| Formula | Space group | Case | measured | Method | Remark | Result |
|---|---|---|---|---|---|---|
| NaFeS2O8 | C2/m | Mn substituting for Fe, 1 in 4 | - | r2SCAN | not the ground state | lattice constant a 7.958 Å; lattice constant b 5.218 Å; lattice constant c 7.093 Å; mean distance from the doped site to its 6 nearest neighbours 2.011 Å; change in volume per atom -0.314 % |
| sodium lithium zinc selenide NaLiZnSe2 | No. 12 | (010)-oriented surface, 4.0 Å film | - | HSE06 | - | surface energy 0.39 J/m2 |
| CoB2O4 | C2/c | - | - | PBEsol | not the ground state | bulk modulus 214 GPa |
| GaAlSSe2 | No. 9 | - | - | r2SCAN | - | formation energy -0.91 eV/atom |
| ordered Cs0.5Rb0.5VN2 | No. 216 | - | - | PBEsol | - | mean electron effective mass 0.21 m_e |
| intermetallic CaZn | No. 63 | - | - | WC | - | density of states within about 0.4 eV of the Fermi level 0.767 states/eV per atom |
| wakefieldite (VYO4) | - | Se_V, 1 in 6 | undoped VYO4 (I41/amd): band gap = 3.78 eV (optical absorption) | BEEF-vdW | - | calculated widest gap near the Fermi level 2.083 eV; calculated gap between filled and empty levels 0.000 eV |
| ordered In0.8Ga0.2As0.2Sb0.8 | No. 44 | - | - | PBEsol | - | shear modulus (Hill average) 22.70 GPa; Young's modulus (Hill average) 58.54 GPa; Poisson's ratio (Hill average) 0.289; Vickers hardness (empirical estimate) 3.427 GPa; longitudinal speed of sound in a polycrystal 3.682 km/s; transverse speed of sound in a polycrystal 2.004 km/s |
| intermetallic Co4NiCu2 | No. 12 | - | - | HSE06 | - | density of states within about 0.4 eV of the Fermi level 0.241 states/eV per atom; largest spin moment on one atom 2.257 μB |
| Y2Pd6P3 | P31m | neutral P-on-Pd antisite (10-fold site), 33-atom cell | - | HSE06 | - | density of states within about 0.4 eV of the Fermi level 0.330 states/eV per atom |
| intermetallic Ti5VIr6(001) surface | No. 71 | 18.2 Å film | - | r2SCAN | - | work function 4.58 eV |
| CaTeO4 | No. 13 | Sc_Ca, 1 in 8 | - | r2SCAN+D3(BJ)-ATM | - | substitution energy -0.44 eV |